Simulation summary

crystal & symmetry & case & experiment & theory & remark & result \\
\hline
CdI2-type CaI$_{2}$ & - & - & - & r²SCAN+D3(BJ) & - & highest zone-centre vibration of the computed cell 207.6 cm⁻¹ \\
SrLaPd$_{6}$Au$_{4}$ & Immm, no. 71 & - & - & r2SCAN & - & highest zone-centre vibration of the computed cell 227.9 cm⁻¹; energy of mixing from SrPd3Au2 and LaPd3Au2 in the P6/mmm structure -6.828 meV/atom \\
Zr4CuRh & P4/mmm & - & - & PET-OMAD-S (machine-learned potential) & - & highest zone-centre vibration of the computed cell 220.4 cm⁻¹ \\
SrN$_{3}$Cl & P2$_{1}$/m, no. 11 & - & - & HSE06 & - & highest zone-centre vibration of the computed cell 2203 cm⁻¹ \\
BaMgN$_{12}$ & F222, no. 22 & - & - & PBEsol & - & highest zone-centre vibration of the computed cell 2158 cm⁻¹ \\
FrAuS & Cmcm & - & - & PBEsol & - & highest zone-centre vibration of the computed cell 339.2 cm⁻¹ \\
BaMg$_{2}$Ag$_{3}$ & P6/mmm, no. 191 & - & - & PET-OMat-S (machine-learned potential) & - & highest zone-centre vibration of the computed cell 249.1 cm⁻¹ \\
VGa & P2$_{1}$/m, no. 11 & - & - & PBEsol & doubtful: the cells may differ in a second way, such as a distortion that only some of them made, so their differences needn't come from the stated change & highest zone-centre vibration of the computed cell 313.6 cm⁻¹ \\
ZnHgSn$_{2}$As$_{4}$ & I$\bar{4}$, no. 82 & - & - & r2SCAN & - & highest zone-centre vibration of the computed cell 231.8 cm⁻¹; energy of mixing from HgSnAs2 and ZnSnAs2 in the I-42d structure 5.927 meV/atom \\
L10 IrMn & P4/mmm & +3.6% shear strain between [110] and [001] & - & PET-OMat-S (machine-learned potential) & - & highest zone-centre vibration of the computed cell 256.0 cm⁻¹; energy relative to the unstrained cell 9.309 meV/atom; shear stress 6.226 GPa \\
La5LuBi2O6 & Cm & - & - & PBEsol & - & highest zone-centre vibration of the computed cell 484.1 cm⁻¹; energy of mixing from La3BiO3 and Lu3BiO3 in the C2/m structure 37.62 meV/atom \\
Hg$_{3}$ZnSTe$_{3}$ & Amm2, no. 38 & - & - & PBEsol & - & highest zone-centre vibration of the computed cell 222.8 cm⁻¹ \\
AlGaSe$_{5}$ & I$\bar{4}$, no. 82 & - & - & r2SCAN & - & highest zone-centre vibration of the computed cell 383.5 cm⁻¹; energy of mixing from Ga2Se5 and Al2Se5 in the I4/m structure 1.685 meV/atom \\
Ta$_{2}$FeZn$_{3}$ & R$\bar{3}$m, no. 166 & at the lattice parameters of Zr$_{2}$FeZn$_{3}$ & - & MACE-MPA-0 (machine-learned potential) & - & highest zone-centre vibration of the computed cell 258.9 cm⁻¹ \\
In$_{4}$AsPSb$_{2}$ & I$\bar{4}$, no. 82 & - & - & optB88-vdW & - & highest zone-centre vibration of the computed cell 282.6 cm⁻¹; energy of mixing from In2AsSb and In2PSb in the I-42d structure 0.752 meV/atom \\
Hg$_{2}$I$_{4}$BrCl & P1, no. 1 & - & - & r²SCAN+D3(BJ) & - & highest zone-centre vibration of the computed cell 305.3 cm⁻¹; energy of mixing from HgI2Cl and HgI2Br in the P1 structure 1.340 meV/atom \\
cubic BaZrO$_{3}$ & - & - & - & optPBE-vdW & - & highest zone-centre vibration of the computed cell 775.4 cm⁻¹ \\
La2AlInO6 & R-3 & - & - & PBEsol & - & highest zone-centre vibration of the computed cell 686.0 cm⁻¹ \\
Ba$_{8}$P$_{4}$SO & C2/m, no. 12 & - & - & r2SCAN & - & highest zone-centre vibration of the computed cell 345.8 cm⁻¹ \\
PbSnSeS & C2/m, no. 12 & - & - & LDA & - & highest zone-centre vibration of the computed cell 202.7 cm⁻¹ \\
MnO & Cmc2$_{1}$, no. 36 & (001)-plane biaxial strain: -3% & unstrained MnO (rhombohedrally distorted rocksalt, antiferromagnetic, Fm-3m): ordered moment = 4.55 μB (for Mn, 7.7 K, neutron powder diffraction) & r2SCAN & - & highest zone-centre vibration of the computed cell 531.2 cm⁻¹; largest spin moment on one atom 4.029 μB; energy relative to the unstrained cell 9.341 meV/atom; mean in-plane stress, positive in tension -3.887 GPa \\
Zn$_{2}$SnSiAs$_{4}$ & I$\bar{4}$, no. 82 & - & - & PET-MAD-S 1.6+D3(BJ) (machine-learned potential) & - & highest zone-centre vibration of the computed cell 365.2 cm⁻¹ \\
In3AlAsSb3 & Cm & - & - & r2SCAN & - & highest zone-centre vibration of the computed cell 310.4 cm⁻¹ \\
Ag$_{3}$TlBi$_{2}$O$_{6}$ & C2/m, no. 12 & - & - & MACE-MPA-0 (machine-learned potential) & - & highest zone-centre vibration of the computed cell 479.4 cm⁻¹ \\
W$_{2}$AlGaS$_{8}$ & Cm, no. 8 & - & - & HSE06 & - & highest zone-centre vibration of the computed cell 476.1 cm⁻¹; energy of mixing from WAlS4 and WGaS4 in the C2/m structure 0.226 meV/atom \\
Cs$_{2}$ThPbS$_{4}$ & P2/m, no. 10 & - & - & r2SCAN & - & highest zone-centre vibration of the computed cell 284.0 cm⁻¹ \\
CsSbN & C2/m & - & - & PET-OMAD-S (machine-learned potential) & - & highest zone-centre vibration of the computed cell 2092 cm⁻¹ \\
Ti2Pd3 & C2/m & - & - & EAM (force field) & - & highest zone-centre vibration of the computed cell 267.1 cm⁻¹ \\
InBiS & C2/m, no. 12 & - & - & PET-OMat-S+D3(BJ) (machine-learned potential) & - & highest zone-centre vibration of the computed cell 259.6 cm⁻¹ \\
LiMgSc$_{2}$Pt$_{2}$ & P$\bar{1}$, no. 2 & - & - & PET-MAD-S 1.6 (machine-learned potential) & - & highest zone-centre vibration of the computed cell 476.9 cm⁻¹; energy of mixing from MgScPt and LiScPt in the Cmcm structure -11.19 meV/atom \\
Si2S3O & C2 & - & - & GAM & - & highest zone-centre vibration of the computed cell 917.8 cm⁻¹; energy of mixing from SiS2 and SiO2 in the I-42d structure 66.15 meV/atom \\
Re$_{3}$C & P$\bar{6}$m2, no. 187 & - & - & PET-OMAD-S (machine-learned potential) & - & highest zone-centre vibration of the computed cell 693.3 cm⁻¹ \\